Calculated properties

Calculations on ordered Mg₀.₅Zn₀.₅O (I4̄2d, No. 122) (under biaxial strain of -0.5% in the (100) plane) with MACE-MPA-0 (machine-learned potential) yield an energy relative to the unstrained cell of 0.210 meV/atom and a mean in-plane stress, positive in tension of -0.556 GPa.

In experiments on unstrained Ag2TeO3 (P21/c), the volume is 15.13 Å³/atom (diffraction). With DFT-PBE, we obtain for silver tellurite (Ag₂TeO₃) (C2/m, No. 12) (uniaxial strain ε = -2% along [100]) a volume of 20.2 Å³/atom.

Calculations on Al2 N1 P1 (P6̄m2, No. 187) with DFT-HSE06 yield a theoretical band gap of 1.28 eV.

With MACE-MPA-0+D3(BJ) (machine-learned potential), we obtain for Ga2 In2 S1 Se3 (P3m1, No. 156) (under biaxial strain of -2% in the (0001) plane) a volume of 25.9 Å³/atom.

With PBE+U, we obtain for Na2Ti2VO7 (P21/m) an energy of formation of -2.91 eV/atom.

Calculations on a 2D slab of Mg1 P2 S6 Sn1 (+0.8% equibiaxial in-plane strain) with GLLB-SC yield a mean electron mass of 0.67 m_e.

Calculations on Ba2 Cr1 Fe1 O5 (Cc, No. 9) with PBE+U yield a volume of 15.7 Å³/atom.

Calculations on Fe3 Mn1 Ni1 Pt1 (P4mm, No. 99) (under biaxial strain of -0.75% in the (001) plane) with DFT-PBEsol (remark: doubtful) yield a strain normal to the (001) plane of 0.708 %.

In the lab, Si0.5Ge0.5 (alloy, amorphous) shows an optical gap of 1.45 eV (film, hydrogenated a-Si,Ge:H, about 50 at.% Ge, glow discharge, Tauc plot). Calculations on ordered Si₀.₅Ge₀.₅ (P2₁, No. 4) with HSEsol yield a theoretical band gap of 1.28 eV.

As measured, YPtSb (F-43m) has a volume of 23.05 Å³/atom (diffraction). With DFT-r2SCAN, we obtain for half-Heusler yttrium platinum antimonide a volume of 23.8 Å³/atom.

Calculations on Al1 Ga2 N3 (Cc, No. 9) (under biaxial strain of -3% in the (001) plane) with DFT-PBE yield a volume of 10.8 Å³/atom.

Measurements on unstrained SiO2 (P6222) find a volume of 13.23 Å³/atom (diffraction). With non-SCC DFTB (tight binding), we obtain for high quartz (silica) (uniaxial strain ε = -0.5% along [112̄0]) a volume of 13.0 Å³/atom.

With DFT-HSE06, we obtain for Ba1 Hf1 O6 Sn1 Ti1 (F4̄3m, No. 216) a theoretical smallest direct gap of 3.847 eV.

With DFT-PBE, we obtain for Au2 Br2 Cl1 Na1 (P3m1, No. 156) a lattice constant a of 4.230 Å, a lattice constant c of 9.500 Å, a density of 6.906 g/cm³, a mean distance to the nearest neighbour of 2.804 Å, a shortest distance from Au to its first shell of neighbours of 2.794 Å and a longest distance from Au to its first shell of neighbours of 2.981 Å.

With PBE+U, we obtain for Ca2 Mn1 Mo1 O6 (R3̄m, No. 166) an energy of formation of -2.56 eV/atom.

Calculations on Cd2 S3 Se1 Zn2 (P3m1, No. 156) (under biaxial strain of +1.5% in the (0001) plane) with PBE0@PBE yield a theoretical band gap of 2.96 eV.

Calculations on ordered GaSe₀.₇₅S₀.₂₅ (P3m1, No. 156) (-3.6% biaxial strain in (0001), no Poisson relaxation) with PBE0@PBE yield a theoretical band gap of 2.65 eV.

Calculations on GaB5N5P (P3m1) with MACE-MPA-0 (machine-learned potential) (remark: doubtful: it includes the strain energy of another functional's geometry) yield an energy of formation of -0.42 eV/atom.

Calculations on scandium phosphate (ScPO₄) (I4̄, No. 82) (under biaxial strain of +0.8% in the (001) plane) with DFT-r2SCAN (remark: doubtful) yield a mean electron mass of 0.73 m_e.

With WC, we obtain for Si4 Ti3 V1 (Pmmm, No. 47) (remark: doubtful: it includes the strain energy of another functional's geometry) an energy of formation of -0.54 eV/atom.

Calculations on tungsten trisulfide (WS₃) (Imma, No. 74) with DFT-PBE yield an energy of formation of -0.38 eV/atom.

Calculations on half-Heusler ScPtSb with MACE-MPA-0 (machine-learned potential) yield a longitudinal speed of sound in a polycrystal of 4.414 km/s, a transverse speed of sound in a polycrystal of 2.323 km/s and an elastic Debye temperature of 277.7 K.

Calculations on Cu1 Mg1 O2 (Cmme, No. 67) with DFT-PBEsol yield an energy of formation of -1.71 eV/atom.

With HSE06@PBE, we obtain for ordered Hf₀.₂₅Zr₀.₇₅O₂ (Amm2, No. 38) (5 GPa) a theoretical band gap of 6.17 eV.